Computed values

Compound, Symmetry, Case, Functional, Remark, Result, experimental value
tetragonal tantalum phosphide TaP, "I41md, No. 109", uniaxially strained by -2.4% along [110], r²SCAN, -, a 3.282 Å; lattice constant c 11.55 Å; ρ 11.32 g/cm³; average distance from each atom to its closest neighbor 2.491 Å; minimum first-shell coordination distance d_min of Ta 2.491 Å; longest Ta–neighbour distance in the first coordination sphere 2.543 Å, "unstrained TaP (I41md): a = 3.318, c = 11.339 Å (295 K, powder X-ray diffraction); unstrained TaP (tetragonal, I41md): density 11.15 g/cm³"
CdSnGeO4, Pmc21, -, GGA-PBEsol, -, transverse sound velocity v_t of the polycrystalline aggregate 2.436 km s⁻¹; θ_D from the mean sound velocity 345.0 K, -
monoclinic Ta2Ti2CN3, "Pm, No. 6", -, GGA-PBEsol, -, E_f -1.16 eV per atom, -
hexagonal lutetium copper oxide LuCuO2, "P63/mmc, No. 194", -, GGA-PBEsol, -, elastic tensor component C13 103.1 GPa; elastic tensor component C33 320.2 GPa; elastic tensor component C44 14.44 GPa; ν_H 0.372, -
tetragonal ordered ScSb0.5As0.5, "P4/mmm, No. 123", -, r2SCAN+rVV10, doubtful: it includes the strain energy of another functional's geometry, energy relative to the composition-weighted average of ScSb and ScAs in their Fm-3m forms 67.63 meV per atom, -
cubic molybdenum aluminum germanide Mo6AlGe, "Pm-3, No. 200", -, MS1, -, cell volume per atom 15.0 Å³ per atom, -
tetragonal calcium tin telluride Ca3SnTe4, "I-42m, No. 121", -, GGA-PBEsol, -, theoretical direct band gap 1.600 eV, -
cubic intermetallic LuCu4In, "F-43m, No. 216", "biaxial ε_∥ = +3.6%, (001) plane", PET-MAD-S 1.6 (machine-learned potential), -, elastic strain energy 19.06 meV per atom; average in-plane stress (tensile positive) 5.475 GPa, -
orthorhombic zirconium tungsten silicide Zr2WSi6, "C222, No. 21", -, GGA-PBEsol, -, cell volume per atom 15.1 Å³ per atom, -
cubic intermetallic TaOs2In, "Fm-3m, No. 225", -, LDA, -, DOS near E_F (about ±0.2 eV) 0.067 states/eV per atom, -
monoclinic MgSbSe2I, "C2/m, No. 12", -, r2SCAN+SOC, -, E_f -0.85 eV per atom, -
trigonal zirconium niobium tungsten nitride ZrNbWN3, "P-3m1, No. 164", -, HSE, doubtful: it includes the strain energy of another functional's geometry, E_f -0.95 eV per atom, -